Computed values

An In substitutional on Ge (site 1 of 3) in orthorhombic La$_{2}$Cu$_{3}$MnGe$_{4}$ (C222, orthorhombic) (1-in-12 replacement) was studied in r2SCAN, where its DOS near E$_{F}$ (about ±0.4 eV) equals 0.305 states/eV per atom, its spin polarization P close to the Fermi level equals 15.22 % and its largest on-site spin moment equals 3.969 μ_B.

The (110) surface of FeBi2F8 (C2/m) (11.5 Å film) was studied in BEEF-vdW (remark: doubtful: it includes the strain energy of another functional's geometry), where its γ$_{surf}$ equals 0.5 J m-2.

A neutral P vacancy defect (site 1 of 7) in trigonal Ta$_{3}$W$_{2}$Mo$_{2}$P$_{7}$ (P3m1, trigonal) (42-atom simulation cell) was studied in HSE06, where its DOS near E$_{F}$ (about ±0.4 eV) equals 0.336 states/eV per atom.

fluorite-type CoSi$_{2}$ was studied in SOGGA11, where its volume per atom equals 13 A^3/atom. In experiments on it, the volume is 12.87 Å³/atom (diffraction).

the (110) tetragonal Co$_{5}$Si surface (P4/mmm, tetragonal) (9.1 Å thick layer) was studied in r2SCAN, where its net spin moment equals 1.3 μB/atom.

Within r2SCAN, a neutral Ti vacancy (next to 12 Fe, 3 Pt and 1 Ti) in Ti3Fe8Pt (P3m1) (36-atom cell) (remark: doubtful) is found to have a DOS near E$_{F}$ (about ±0.4 eV) of 0.683 states/eV per atom, a spin polarization P close to the Fermi level of -36.75 %, a total magnetization of the cell of 49.87 μ_B and a largest on-site spin moment of 2.718 μ_B.

Within r2SCAN, the (100) tetragonal ZrTiZnGa surface (I$\bar{4}$m2, tetragonal) (8.3 Å thick layer) is found to have a mean nearest-neighbour distance of 2.779 Å, a slab thickness between the outermost nuclei of 6.375 Å and a shortest nearest-neighbor distance of 2.725 Å.

trigonal Hf$_{6}$CN (P312, trigonal) was studied in SevenNet-l3i5 (machine-learned potential), where its Debye temperature (elastic) equals 233.4 K.

Within HSE06, the (100) tetragonal Ta$_{2}$Si surface (I4/mcm, tetragonal) (6.1 Å thick layer) is found to have a vacuum work function of 3.8 eV.

Within LDA, the (100) monoclinic V$_{5}$Mo$_{2}$ surface (C2/m, monoclinic) (9.0 Å thick layer) (remark: doubtful: it includes the strain energy of another functional's geometry) is found to have a γ$_{surf}$ of 3.3 J m-2.

Within optPBE-vdW, a (001) film of RhPt3In (about 8 Å thick ({110} on the underlying tetragonal axes)) is found to have a vacuum work function of 5.2 eV.

A Na substitutional on Nb in hexagonal NbAu$_{2}$ (P6/mmm, hexagonal) (1-in-9 replacement) was studied in PBEsol (remark: doubtful), where its substitutional energy equals 0.9 eV.

Within rVV10, a sheet of monoclinic MnPt$_{2}$Se$_{6}$ (C2/m, monoclinic) (2-layer slab) is found to have a theoretical band-gap energy of 0.3 eV.

Within r2SCAN, the (001) monoclinic V$_{5}$Se$_{2}$S$_{2}$ surface (C2/m, monoclinic) (12.9 Å thick layer) is found to have a mean nearest-neighbour distance of 2.384 Å, a slab thickness between the outermost nuclei of 11.17 Å and a shortest nearest-neighbor distance of 2.313 Å.

Within vdW-DF2, the (110) surface of Hf2Nb2Zn (I4/mmm) (9.4 Å film) is found to have a DOS near E$_{F}$ (about ±0.2 eV) of 1.009 states/eV per atom.

Within HSE06, chalcopyrite MgGeAs$_{2}$ is found to have a theoretical largest gap near E$_{F}$ of 1.516 eV and a theoretical HOMO-LUMO gap of 1.516 eV.

Within v2-sregTM, a Cu substitutional on Si in orthorhombic Ir$_{2}$Si (Pnma, orthorhombic) (x_Cu = 12.5%) is found to have a DOS near E$_{F}$ (about ±0.4 eV) of 0.524 states/eV per atom.

Within PET-OMat-S (machine-learned potential), a Hf substitutional on Ti in rhombohedral Ti$_{3}$Ni$_{4}$ (R$\bar{3}$, rhombohedral) (1-in-12 replacement) is found to have a substitutional energy of -0.2 eV.

β-cristobalite SiO2 (I-42d) was studied in PBEsol, where its volume per atom equals 15 A^3/atom. As measured, SiO2 (P3221) has a volume of 13.03 Å³/atom (diffraction).

orthorhombic ordered K$_{0.5}$Rb$_{0.5}$Co$_{2}$Se$_{2}$ (Cmmm, orthorhombic) was studied in PBEsol, where its ΔH$_{mix}$ relative to RbCo$_{2}$Se$_{2}$ (I4/mmm) and KCo$_{2}$Se$_{2}$ (I4/mmm) equals 2.152 meV atom⁻¹, its VRH Poisson's ratio equals 0.247, its v$_{L}$ (polycrystal) equals 3.880 km/s, its speed of sound (shear waves, polycrystal) equals 2.248 km/s and its Debye temperature (elastic) equals 276.7 K.

Within HSE06, the (100) monoclinic YFeF$_{6}$ surface (C2/m, monoclinic) (5.2 Å thick layer) is found to have a largest on-site spin moment of 4.290 μ_B.

A Ge substitutional on C (next to 3 Si and 1 Ti) in trigonal NbTi$_{2}$SiC$_{4}$ (P3m1, trigonal) (1-in-16 replacement) was studied in HSE06 (remark: doubtful: it includes the strain energy of another functional's geometry), where its substitutional energy equals 1.6 eV.

A Te substitutional on Sb (5-fold site) in a sheet of AuSb$_{2}$S$_{2}$ (1-in-8 replacement) was studied in PBEsol, where its a-axis lattice constant equals 3.758 Å, its lattice constant b equals 7.429 Å, its out-of-plane distance between the outermost atoms equals 7.229 Å, its doped-site bond distance d$_{avg}$, averaged over the 5 nearest neighbours equals 2.702 Å and its areal strain based on area per atom equals 4.494 %.

Within r2SCAN, a W substitutional on Si (4-fold site) in hexagonal Pt$_{2}$Si$_{3}$ (P6$_{3}$/mmc, hexagonal) (1-in-18 replacement) is found to have an a-axis lattice constant of 3.936 Å, a cell parameter along the c axis of 12.01 Å, a doped-site bond distance d$_{avg}$, averaged over the 4 nearest neighbours of 2.510 Å and an atomic volume change ΔΩ/Ω$_{0}$ of 1.326 %.